crystal	space group	case	method	result	expt.
α-silver(II) fluoride	Pbca	-	PBE+D3(BJ)	lattice constant a 5.257 Å; lattice constant b 5.679 Å; lattice constant c 5.806 Å; density 5.589 g/cm³; mean distance to the nearest neighbour 2.102 Å; mean spacing of the layers 2.903 Å	a = 5.073, b = 5.529, c = 5.813 Å (diffraction, on the paper's own axes), density = 5.942 g/cm³ (orthorhombic)
Pb1 Se1 Sn1 Te1	R3m	Sb at the Te position, 14.3% Sb doping	DFT (PBEsol)	lattice constant a 4.370 Å; lattice constant c 21.48 Å; mean distance from the doped site to its 6 nearest neighbours 3.070 Å; change in volume per atom -0.346 %	-
C1 Hf2 N4 Ti3	R-3m	vanadium at the Ti position (site 2 of 2), substituted fraction x = 1/12	r2SCAN meta-GGA	lattice constant a 3.108 Å; lattice constant c 37.61 Å; mean distance from the doped site to its 6 nearest neighbours 2.155 Å; change in volume per atom -0.421 %	-
ordered InSe0.5S0.5	P6_3mc	-	r2SCAN+D3(BJ)	lattice constant a 3.946 Å; lattice constant c 16.64 Å; density 5.041 g/cm³; mean distance to the nearest neighbour 2.582 Å; mean spacing of the layers 8.321 Å	-
permingeatite (Cu3SbSe4)	-	-	DFT (PBE)	lattice constant a 5.722 Å; lattice constant c 11.41 Å	a = 5.654, c = 11.256 Å (298 K)
β-MoGe2	I4/mmm	-	DFT (PBE)	lattice constant a 3.334 Å; lattice constant c 8.285 Å	a = 3.313, c = 8.195 Å (β, X-ray diffraction)
ordered Zr0.5Ti0.5O2	I-4m2	-	DFT (PBE)	lattice constant a 3.919 Å; lattice constant c 10.26 Å; density 4.278 g/cm³; mean distance to the nearest neighbour 1.999 Å; shortest distance between two atoms 1.987 Å	Zr0.5Ti0.5O2 (orthorhombic, Pbcn): density = 5.06 g/cm³
α-quartz GeO2	P3221	-	DFT (PBEsol)	lattice constant a 4.987 Å; lattice constant c 5.719 Å	a = 4.987, c = 5.652 Å (α-quartz type, 299 K)
N2 Sc1 Y1	C2/m	-	DFT (PBE)	lattice constant a 11.06 Å; lattice constant b 3.337 Å; lattice constant c 5.797 Å; β of the conventional cell 100.1 °	-
LiAgS	P42/mmc	-	DFT (PBEsol)	lattice constant a 4.203 Å; lattice constant c 5.902 Å; density 4.679 g/cm³; mean distance to the nearest neighbour 2.568 Å; mean distance from Ag to its 10 nearest neighbours 2.806 Å	-
N6 Ti5 Zr1	C2/m	-	DFT (PBE)	lattice constant a 5.285 Å; lattice constant b 9.156 Å; lattice constant c 5.285 Å; density 5.712 g/cm³; mean distance to the nearest neighbour 2.112 Å; β of the conventional cell 109.5 °	-
Ge2 N4 Si1	P2_1/m	-	DFT (PBE)	lattice constant a 7.938 Å; lattice constant b 3.045 Å; lattice constant c 7.970 Å; density 4.547 g/cm³; mean distance to the nearest neighbour 1.788 Å; β of the conventional cell 119.6 °	-
Bi1 S3 Sb3 Te3	Cm	Sn at the Sb position (site 3 of 3), substituted fraction x = 1/9	PBE+D3(BJ)	lattice constant a 7.064 Å; lattice constant b 4.128 Å; lattice constant c 19.18 Å; mean distance from the doped site to its 3 nearest neighbours 2.795 Å; change in volume per atom -0.523 %	-
zinc-blende Si0.5Ge0.5	F-43m	-	DFT (PBE)	lattice constant a 5.597 Å	-
InGa2N3	I-4m2	Sn substituting for Ga, under +2% of biaxial strain in the (001) plane (on the ordered crystal's own axes), 1 in 10	DFT (PBEsol)	lattice constant a 3.348 Å; lattice constant c 14.03 Å; mean distance from the doped site to its 4 nearest neighbours 2.099 Å; change in volume per atom 2.066 %	-
L10 NiFe	-	Pt at the Fe position, substituted fraction x = 1/16	DFT (PBEsol)	lattice constant a 2.483 Å; lattice constant c 3.547 Å; mean distance from the doped site to its 12 nearest neighbours 2.529 Å; change in volume per atom 1.561 %	-
Bi1 Sb1 Se2 Te1	P2/m	P at the Se position (next to 1 Bi and 2 Sb), 6.25% P doping	PBE+D3(BJ)	lattice constant a 7.223 Å; lattice constant b 4.137 Å; lattice constant c 9.891 Å; mean distance from the doped site to its 3 nearest neighbours 2.687 Å; change in volume per atom -1.049 %	-
HfZrN2	P4/nmm	-	DFT (PBEsol)	lattice constant a 3.197 Å; lattice constant c 9.054 Å	-
LiP5	Pna21	Ge substituting for P (site 5 of 5), 1 in 20	DFT (PBE)	lattice constant a 10.60 Å; lattice constant b 6.736 Å; lattice constant c 6.611 Å; mean distance from the doped site to its 2 nearest neighbours 2.428 Å; change in volume per atom 1.095 %	-
Bi1 Ca2 P1 Sr1	-	thin (110)-oriented layer, ~9 Å thick, indexed on the ordered crystal's axes	DFT (PBE)	lattice constant a 6.142 Å; lattice constant b 8.650 Å; mean distance to the nearest neighbour 2.928 Å; height between the outermost atoms 6.230 Å	-
F4 Fe1 Mg1	Cmmm	-	DFT (PBEsol)	lattice constant a 6.665 Å; lattice constant b 6.809 Å; lattice constant c 3.023 Å; density 3.781 g/cm³; mean distance to the nearest neighbour 1.991 Å; shortest distance between two atoms 1.977 Å	-
Br1 N1 Na1 Ti1	R3m	-	DFT (PBEsol)	lattice constant a 3.305 Å; lattice constant c 20.04 Å	-
Se4 Ti3	P6_3/m	-	DFT (PBE)	lattice constant a 9.921 Å; lattice constant c 3.567 Å; density 5.018 g/cm³; mean distance to the nearest neighbour 2.564 Å; shortest distance between two atoms 2.556 Å	-
ordered Mg0.2Cd0.2Zn0.6S	R3m	-	DFT-LDA	lattice constant a 3.838 Å; lattice constant c 47.52 Å; density 4.053 g/cm³; mean distance to the nearest neighbour 2.323 Å; shortest distance between two atoms 2.282 Å	-